## As2 Cd1 O6 in P3̄1m, No. 162
DFT-HSE06 results
theoretical least direct gap: 4.64 eV

## Ba2 S8 Zr3 in C2/m, No. 12
DFT-HSE06 results
theoretical band gap: 2.40 eV

## Pd4 Sb4 Sr3 in Immm, No. 71
DFT-r2SCAN results
net moment: 0.00 μB per atom

## Ir1 Mn1 Zr1 in Imma, No. 74
DFT-r2SCAN results
energy of the cheapest swap of two unlike atoms: 0.75 eV

## chalcopyrite CdGeAs₂
DFT-r2SCAN results
shear modulus: 31 GPa
Young's modulus: 80 GPa
lab value: shear modulus = 29.5 GPa, Young's modulus = 76.2 GPa

## Ge5 Ir4 in P4̄c2, No. 116
DFT-r2SCAN results
density: 12.85 g/cm³
energy above competing phases: -49 meV/atom
cohesive energy: 5.68 eV/atom

## Ag1 In1 Te4 Zn2 in I4̄, No. 82, neutral Ag vacancy (V_Ag), under silver-rich conditions
r2SCAN+rVV10 results
defect formation energy: 0.65 eV

## Ag4 Rb1 Sb2 in R3̄m, No. 166, (112̄0)-oriented surface
DFT-r2SCAN results
work function: 3.99 eV

## Ni2 Se3 Sn1 in P3̄m1, No. 164
r2SCAN+rVV10 results
bulk modulus: 67 GPa

## BiTa2O6F in Imma, (110) surface
HSE06, as a correction to r2SCAN+rVV10 results
remark: the crystal distorts in a learned potential
ionisation energy by HSE06: 8.09 eV
electron affinity by HSE06: 4.29 eV

## KNd2NbO6 in P21/c
DFT-r2SCAN results
energy of formation: -3.17 eV per atom

## pyrochlore Y₂Ti₂O₇
DFT-HSE06 results
theoretical least direct gap: 4.56 eV
theoretical band gap with spin-orbit coupling: 4.54 eV
density: 5.02 g/cm³
energy above competing phases: -5 meV/atom
lab value: density = 5030 kg/m³, or 5.03 g/cm³

## Zr8N7 in C2/m
DFT-r2SCAN results
surface energy of the lowest termination of the easiest face at the N-rich limit: 1.53 J/m²
work function of the lowest termination of the easiest face at the N-rich limit: 2.70 eV

## La1 O24 P4 S2 Sc1 Ta2 in P1, No. 1
DFT-HSE06 results
theoretical band gap: 4.93 eV

## Ni3 Sc1 in Pm3̄m, No. 221
r2SCAN, from the Fermi surface results
mean plasma frequency: 4.06 eV

## Bi1 Pd6 Sb1 in Pmma, No. 51
DFT-r2SCAN results
net moment: 0.00 μB per atom